rhombohedral PbUO₄ (R-3m, #166); BEEF-vdW; net spin moment 0.00 μB/atom
TcOF5 (Pna21); HSE06 hybrid DFT; calculated bandgap energy 3.74 eV
cubic La₄AgCd₃ (Im-3m, #229); r2SCAN meta-GGA; net spin moment 0.17 μB/atom
orthorhombic Cs₂CdO₂ (Ibam, #72); HSE06 hybrid DFT; calculated lowest direct bandgap 2.90 eV; density 5.60 g/cm^3; decomposition energy (negative if stable) 15 meV/atom
orthorhombic CsSeCN (Pnma, #62); r²SCAN+rVV10; lowest Γ-point optical vibrational wavenumber 37 cm-1; ω_max(Γ) with LO–TO splitting 2106 cm-1
K2Be2O3 (P-1); r2SCAN meta-GGA (remark: without LO-TO splitting); highest phonon wavenumber at q = 0 (without LO–TO splitting) 1176 cm-1
monoclinic AsTeIO₇ (Pc, #7); r²SCAN+D4; V/N 14.4 Å³/atom
Li3Ga2 (R-3m); r2SCAN meta-GGA; phonon-limited resistivity at 300 K along the most conductive direction (r2SCAN) 11.17 μΩ·cm; maximum-to-minimum directional resistivity ratio from the r²SCAN functional 1.41; electrical resistivity due to phonon scattering at 77 K, calculated with Ziman's formula and the r2SCAN functional 1.77 μΩ·cm; r2SCAN relative temperature coefficient of the electron-phonon resistivity, d(ln ρ)/dT, at 300 K 0.38 % per K; Drude mean free time of electrons at 300 K from the r2SCAN functional 12.2 fs; Drude plasma frequency calculated with r2SCAN 5.70 eV
hexagonal LaGaAl (P-6m2, #187); r2SCAN meta-GGA; net spin moment 0.00 μB/atom
orthorhombic LiPd₃H₂ (Pmm2, #25); r2SCAN meta-GGA; heat of formation -0.24 eV per atom
tetragonal SrLa₂S₂F₄ (I4/mmm, #139); r2SCAN meta-GGA; optical dielectric constant calculated with r2SCAN 4.16
tetragonal K₃SiF₇ (P4/mbm, #127); HSE06 hybrid DFT; calculated lowest direct bandgap 8.58 eV
KSn2F5 (P3); HSE06 hybrid DFT; calculated lowest direct bandgap 3.89 eV; calculated band gap in the presence of spin-orbit coupling 3.87 eV
cubic CuInI₄ (P-43m, #215); r²SCAN+rVV10; calculated bandgap energy 0.00 eV
hexagonal HfTiInC (P6₃mc, #186); r²SCAN+rVV10; flat-surface absorptance averaged over the solar spectrum 48 %; plasmonic FOM (−Re ε/Im ε) at 633 nm 0.00; reflectivity at 633 nm 50 %; ΔR between polarizations at 633 nm 5 points
Cs2PaCl6 (Fm-3m); r²SCAN+rVV10 (remark: the magnetic order is undecided); net spin moment 0.11 μB/atom
cubic NiP₂; r²SCAN+rVV10; V/N 13.3 Å³/atom [experiment: NiP2 (C2/c): volume 14.59 Å³/atom (diffraction)]
orthorhombic Sc₃ReC₄ (Immm, #71), wavelength: 633, thickness: 10; PBE, from the optical spectrum; ħω_p (Drude) 2.53 eV
trigonal Ni₂BeSi₂ (P-3m1, #164); DFT (PBEsol); lowest intraband plasma frequency over all polarization directions 5.22 eV; largest principal plasma frequency 5.32 eV; root-mean-square band velocity at EF 7.24 10⁵ m/s; ρ × λ 13.2 10⁻¹⁶ Ω m²; ρ0λ along the optimal transport axis 12.4 10⁻¹⁶ Ω m²; highest ρλ among the transport axes 13.6 10⁻¹⁶ Ω m²
trigonal KBiCo₂O₆ (P312, #149); r²SCAN+rVV10; net spin moment 0.00 μB/atom
monoclinic RbGaCr₂O₈ (C2/m, #12); r2SCAN meta-GGA; net spin moment 0.00 μB/atom
tetragonal K₂BaNb₂O₇ (I4/mmm, #139); r2SCAN meta-GGA; V/N 14.8 Å³/atom
cubic ThPo (Pm-3m, #221); r²SCAN with the coupling to phonons; Sommerfeld constant γ from r2SCAN 2.33 mJ/(mol K²)
orthorhombic HoScO₃ (Pnma, #62); HSE06 hybrid DFT (remark: 4f levels left out); calculated lowest direct bandgap 6.40 eV [experiment: HoScO3 (Pnma): band gap 5.95 eV (film, ellipsometry)]
rhombohedral ordered Ba₀.₅Ca₀.₅O (R-3m, #166); HSE06 hybrid DFT; calculated bandgap energy 3.88 eV
hexagonal Mg₅Hg₃Sb (P6₃/mcm, #193); DFT (PBEsol); density 7.20 g/cm^3; N(EF) 0.32 per eV per atom
trigonal TlIn₂Bi₂ (P-3m1, #164); linear response in PBEsol; EPC constant λ 0.77
cubic K₂AgPBr₆ (Fm-3m, #225); r²SCAN+rVV10; highest hole effective mass in any crystal direction 0.32 m_0; energy separation between the highest and second-highest valence bands at the VBM k-point 1.21 eV; minimum interband spacing to the next-higher band over near-edge electron states 2.49 eV; minimum VB1–VB2 splitting over states near the VBM 1.11 eV; max(me*, mh*) over all directions 0.32 m_0; DOS effective mass (electron or hole, whichever is larger) 0.89 m_0
tetragonal Li₂CuAlSi₂ (P-4m2, #115); r2SCAN meta-GGA; V/N 16.0 Å³/atom
tetragonal Sr₂MgO₂Cl₂ (I4/mmm, #139); r²SCAN+rVV10, averaged at 300 K; ⟨mh*⟩ 1.81 m_0
orthorhombic Cs₂TeS₂ (Cmc2₁, #36); r2SCAN meta-GGA; optical dielectric constant calculated with r2SCAN 4.72
triclinic GaSn₈Ge (P1, #1); r2SCAN meta-GGA; net spin moment 0.00 μB/atom